B20 MnSi; r2SCAN; energy required to separate the solid into free neutral atoms: 4.28 eV/atom
ReSi (P213); PET-OMATPES (a learned potential that was trained on r2SCAN), at its own relaxed structure and not DFT's; average volume per atom: 13.6 A^3/atom; vs measured: volume 13.61 Å³/atom (diffraction)
rock salt YS; PET-MAD, Reuss's bound at 300 K, on a structure that the potential relaxed and DFT didn't; K_0: 89 GPa; vs measured: bulk modulus 96.95 GPa
tungsten chloride (WCl₆) (R3̄); RPBE (remark: it relaxed far from the starting structure); cell length a: 7.509 Å; lattice parameter c: 19.245 Å; vs measured: a = 6.088, c = 16.68 Å (α)
PtCu3 (Pm-3m); LDA; cell length a: 3.629 Å; vs measured: a = 3.682 Å (ordered Cu3Au type)
KEuGeS₄ (P2₁); optB88-vdW (remark: the same as without the splitting, since it is a metal in optB88-vdW); ω_max(Γ) with LO-TO splitting: 387 1/cm
Co₂VGa intermetallic (Fm3̄m); BEEF-vdW, with its ensemble's spread; enthalpy of formation: -0.27 eV/atom; vs measured: formation enthalpy -113.6 kJ/mol (powder, 298 K, high-temperature direct synthesis calorimetry)
hexagonal Ni₂P; revPBE+D3; average volume per atom: 10.6 A^3/atom; vs measured: volume 11.17 Å³/atom (diffraction)
gurimite (Ba₃V₂O₈); RPBE (remark: the highest polar mode's); zone-centre transverse optical phonon frequency: 827 1/cm
KSbSe₂ (P1̄); PBEsol; average volume per atom: 30.0 A^3/atom; vs measured: volume 30.48 Å³/atom (diffraction)
zircon-type YCrO₄; revTPSS; spin moment at the Cr site: 0.76 μ_B
cesium copper sulfide (CsCuS₆) (P1̄); revPBE (remark: it relaxed far from the starting structure); cell length a: 8.140 Å; b-axis lattice constant: 13.097 Å; lattice parameter c: 11.648 Å; unit-cell parameter α: 75.52 degrees; β: 81.20 degrees; lattice angle γ: 78.45 degrees
cubic ZrO₂; revTPSS; cell length a: 5.097 Å; vs measured: a = 5.08 Å (fluorite)
cubic Sc2O3 (Ia-3); PBE; enthalpy of formation: -3.54 eV/atom; vs measured: formation enthalpy -1908.6 kJ/mol (Mn2O3 type, 298 K)
Er (P63/mmc); B3LYP; cell length a: 3.607 Å; lattice parameter c: 5.654 Å; vs measured: a = 3.559, c = 5.592 Å (hcp, 293 K)
beta-NbPt₃; HSE06+D3; average volume per atom: 14.9 A^3/atom; vs measured: volume 15.35 Å³/atom (diffraction)
rhombohedral BiFeO₃ (R3c); vdW-DF-cx, Reuss's bound, as under hydrostatic pressure; K_0: 112 GPa; vs measured: bulk modulus 100 GPa (powder, synchrotron XRD in a diamond anvil cell at room temperature)
HfAu intermetallic (P4/nmm); rVV10; enthalpy of formation: -0.53 eV/atom
RbTi₂(PO₄)₃ (R3̄c); optB86b-vdW; average volume per atom: 13.3 A^3/atom; vs measured: volume 12.97 Å³/atom (295 K, diffraction)
AlB2-type CrB₂; MS2 (remark: in its own antiferromagnetic order); magnetic moment per atom: 0.00 μB/atom
TlSe-type TlInTe₂; r2SCANh; average volume per atom: 34.0 A^3/atom; vs measured: volume 32.38 Å³/atom (diffraction)
Ag5SbS4 (Cmc21); rev-vdW-DF2; calculated smallest direct gap: 0.66 eV; vs measured: band gap 1.62 eV (stephanite, powder, diffuse reflectance spectroscopy)
LiN3 (C2/m); PBEsol, Reuss's bound at 300 K, on the crystal relaxed again in that; K_0: 24 GPa; vs measured: bulk modulus 19.1 GPa (equation of state)
alpha-Li₂O; r2SCAN0; calculated band gap E_g: 7.90 eV; vs measured: band gap 8.0 eV (single crystal)